We ran TPSSh on Hf<sub>3</sub>ZrN<sub>4</sub>O<sub>2</sub> [Amm2] (remark: doubtful: it includes the strain energy of another functional's geometry) and found that its energy relative to the composition-weighted average of Zr<sub>2</sub>N<sub>2</sub>O and Hf<sub>2</sub>N<sub>2</sub>O in their I4/mmm forms is 0.972 meV per atom.
When Sn<sub>3</sub>GeRuP<sub>4</sub> [P1] is calculated with LDA (remark: doubtful: it includes the strain energy of another functional's geometry), the energy relative to the composition-weighted average of Ge<sub>4</sub>RuP<sub>4</sub> and Sn<sub>4</sub>RuP<sub>4</sub> in their P1 forms is 22.49 meV per atom.
We ran r²SCAN on InAsF<sub>6</sub>(11-20) [R-3] (7.6 Å film) and found that its CBM depth below vacuum is 3.59 eV.
When intermetallic Mg<sub>2</sub>FeGa<sub>3</sub>(10-10) [P6<sub>3</sub>/mmc] (13.5 Å film) is calculated with HSE06 (remark: doubtful: it includes the strain energy of another functional's geometry), the specific surface energy is 0.65 J/m^2.
When the neutral At<sub>K</sub> defect (site 2 of 2) in K<sub>4</sub>NaAt<sub>5</sub> [R-3m] (30-atom cell) is calculated with r²SCAN, the mean outward relaxation of the nearest neighbours around the defect is 0.127 angstrom and the displacement d<sub>max</sub> of the most displaced host atom is 0.495 angstrom.
We ran LDA on intermetallic Mg<sub>4</sub>AgGa<sub>5</sub>(101) [P4/mmm] (8.9 Å film) (remark: doubtful: it includes the strain energy of another functional's geometry) and found that its specific surface energy is 0.94 J/m^2.
We ran HSE06 on Mg substituting for In (site 2 of 2) in ScIn2N3 [Cc] (1 in 12) and found that its theoretical width of the largest electronic gap close to E<sub>F</sub> is 1.832 eV, its theoretical energy of the lowest unoccupied state relative to the highest occupied state is 0.000 eV and its maximum spin magnetic moment on a single atom is 0.120 μB.
When Fr2TlRhF6 [Fm-3m] is calculated with HSE06, the theoretical smallest direct gap is 4.333 eV.
When a neutral Mg vacancy (5-fold site) in Mg3BN3 [P4/mmm] (56-atom cell, from the pure elements) is calculated with r2SCAN+rVV10, the formation energy E<sub>f</sub> is 3.35 eV.
We ran r²SCAN on nickel tin antimonide (NiSnSb) [Pmn2<sub>1</sub>] and found that its E<sub>form</sub> is -0.14 eV/atom.
Experiment gives CeO2 (Fm-3m) a mean surface energy of 0.86 J/m² (surface enthalpy, hydrated surface, averaged over facets, calorimetry on nanoparticles). When the (111) surface of ceria (cerium dioxide) (15.6 Å film) is calculated with r2SCAN+SOC, the specific surface energy is 0.86 J/m^2.
We ran HSE06 on Ag<sub>4</sub>ZnCdSi<sub>2</sub>S<sub>4</sub>Se<sub>4</sub> [P1] and found that its orientationally averaged effective hole mass (harmonic average) is 0.969 m_e and its energy relative to the composition-weighted average of Ag<sub>2</sub>ZnSiS<sub>2</sub>Se<sub>2</sub> and Ag<sub>2</sub>CdSiS<sub>2</sub>Se<sub>2</sub> in their C2 forms is 4.371 meV per atom.
When an atomically thin sheet of NiC<sub>4</sub>N<sub>2</sub>H<sub>8</sub>O<sub>4</sub> [C2/m] (2 layers) is calculated with rVV10, the cleavage energy E<sub>cl</sub> is 0.53 J/m^2.
When intermetallic W<sub>2</sub>Ru<sub>3</sub>Pt [P1] is calculated with r²SCAN, the DOS near E<sub>F</sub> (about ±0.4 eV) is 0.900 states/eV per atom.
When a neutral Al interstitial in Zn3Al2Sn3N8 [P-4] (32-atom cell) is calculated with r2SCAN+D3(BJ), the theoretical width of the largest electronic gap close to E<sub>F</sub> is 0.459 eV and the theoretical energy of the lowest unoccupied state relative to the highest occupied state is 0.000 eV.
When the (010) surface of indium aluminum nitride (In<sub>4</sub>AlN<sub>5</sub>) [Cm] (5.1 Å film) is calculated with HISS, the theoretical bandgap energy is 1.90 eV.
We ran r2SCAN-L on Bi substituting for Pt in 1T-PtSe2 [P-3m1] (1 in 9) and found that its DOS near E<sub>F</sub> (about ±0.4 eV) is 0.196 states/eV per atom.
When BaCrP<sub>2</sub>O<sub>7</sub> [P-1] is calculated with HSE12s, the theoretical width of the largest electronic gap close to E<sub>F</sub> is 5.411 eV, the theoretical energy of the lowest unoccupied state relative to the highest occupied state is 5.411 eV and the maximum spin magnetic moment on a single atom is 3.373 μB.
We ran LDA on the Sb<sub>Cd</sub> defect (site 2 of 2) in magnesium cadmium zinc selenide (Mg<sub>3</sub>Cd<sub>3</sub>Zn<sub>2</sub>Se<sub>8</sub>) [P-4] (1 in 6) (remark: doubtful) and found that its theoretical width of the largest electronic gap close to E<sub>F</sub> is 0.335 eV.
When intermetallic Ba<sub>3</sub>Sr<sub>4</sub>(101) [I4/mmm] (9.5 Å film) is calculated with HSE06, the DOS near E<sub>F</sub> (about ±0.2 eV) is 1.349 states/eV per atom.
We ran PBEsol on the Pd<sub>Au</sub> defect (next to 7 Ag, 3 Au and 2 Sn) in intermetallic Au<sub>5</sub>Ag<sub>5</sub>Sn<sub>2</sub> [C2/m] (1 in 15) and found that its DOS near E<sub>F</sub> (about ±0.4 eV) is 0.301 states/eV per atom.
We ran r²SCAN on copper germanium sulfide(010) [Fdd2] (16.7 Å film) and found that its specific surface energy is 0.46 J/m^2.
When Cs2TlTiCl6 [Fm-3m] is calculated with HSE06, the theoretical energy of the lowest unoccupied state relative to the highest occupied state is 2.643 eV and the maximum spin magnetic moment on a single atom is 0.892 μB.
We ran r²SCAN on intermetallic V<sub>4</sub>MnAl(110) [P4/mmm] (6.3 Å film) (remark: doubtful) and found that its mean nearest-neighbour (NN) spacing is 2.542 angstrom, its slab thickness d between the centres of the outermost atoms is 4.506 angstrom and its minimum nearest-neighbour distance is 2.514 angstrom.
Experimentally, ZrN (Fm-3m) has a volume of 11.99 Å³/atom (diffraction). We ran SCAN on B1 zirconium nitride and found that its cell volume per atom is 12.0 A^3/atom.
We ran SG4 on the (010) surface of ZrCoSi [Pnma] (7.6 Å film) and found that its DOS near E<sub>F</sub> (about ±0.2 eV) is 0.885 states/eV per atom.
Measurements on SrAl4O7 (C2/c) find an optical gap of 5.11 eV (powder, doped with 15% Dy3+, combustion synthesis, UV absorption). We ran M05-2X on strontium dialuminate [C2/c] and found that its theoretical width of the largest electronic gap close to E<sub>F</sub> is 8.708 eV and its theoretical energy of the lowest unoccupied state relative to the highest occupied state is 8.708 eV.
When the neutral V<sub>Al</sub> defect in intermetallic CrIrAl<sub>2</sub> [Fm-3m] (32-atom cell, from the pure elements) is calculated with HSE06 (remark: doubtful: it includes the strain energy of another functional's geometry), the formation energy E<sub>f</sub> is 1.78 eV.
When Pb<sub>3</sub>SnS<sub>3</sub>Se(11-20) [R3m] (10.4 Å film) is calculated with HSE06 (remark: doubtful: the cell's symmetry or starting geometry may have kept it from a lower structure), the theoretical bandgap energy is 1.17 eV.
When intermetallic PuIn(110) [P4/mmm] (11.0 Å film) is calculated with LDA, the DOS near E<sub>F</sub> (about ±0.2 eV) is 3.079 states/eV per atom, the spin polarization near the Fermi level is 80.60 % and the maximum spin magnetic moment on a single atom is 5.060 μB.
When the neutral V<sub>Cl</sub> defect (2-fold site) in PbCdOCl<sub>2</sub> [P2<sub>1</sub>/c] (40-atom cell, from the pure elements) is calculated with r2SCAN+rVV10 (remark: doubtful: it includes the strain energy of another functional's geometry), the formation energy E<sub>f</sub> is 3.89 eV.
We ran PBEsol+DMFT on a (0001)-oriented film of cobalt (about 10 Å thick) and found that its theoretical bandgap energy is 0.00 eV.